Net moment: theory against experiment

### GdRuSi (P4/nmm)
| source | value | notes |
|---|---|---|
| v2-sregTM | 2.501 μB/atom | calculated |
| GGA-PBEsol | 2.461 μB/atom | calculated |
| r2SCAN+SOC | 2.549 μB/atom | calculated |
| DFT-LDA | 2.409 μB/atom | calculated |
| r2SCAN meta-GGA | 2.567 μB/atom | calculated |
| experiment | 2.133 μB | saturation moment per atom, magnetization |
| experiment | 2.3 μB | saturation moment per atom, CeFeSi type, 4 K, approximate, field-oriented free powder, magnetometry |

### HoNi2B2C (I4/mmm)
| source | value | notes |
|---|---|---|
| HSE06 hybrid DFT | 0.744 μB/atom | calculated |
| r2SCAN meta-GGA | 0.635 μB/atom | calculated |
| mBEEF | 0.654 μB/atom | calculated |
| GGA-PBEsol | 0.607 μB/atom | calculated |
| PBEsol+SOC | 0.58 μB/atom | calculated |
| experiment | 1.667 μB | saturation moment per atom, single crystal, in a saturating field, 2 K, SQUID magnetisation |

### Mn2CoAl (F-43m)
| source | value | notes |
|---|---|---|
| MS2 | 1.985 μB/atom | calculated |
| r2SCAN meta-GGA | 0.495 μB/atom | calculated |
| HSE06 hybrid DFT | 2.023 μB/atom | calculated |
| mBJ | 1.97 μB/atom | calculated |
| rev-vdW-DF2 | 1.649 μB/atom | calculated |
| experiment | 0.515 μB | saturation moment per atom, polycrystal, 5 K, SQUID VSM magnetisation |

### Gd2Co17 (R-3m)
| source | value | notes |
|---|---|---|
| r2SCAN meta-GGA | 0.751 μB/atom | calculated |
| experiment | 0.721 μB | saturation moment per atom, Th2Zn17 type, 4.2 K |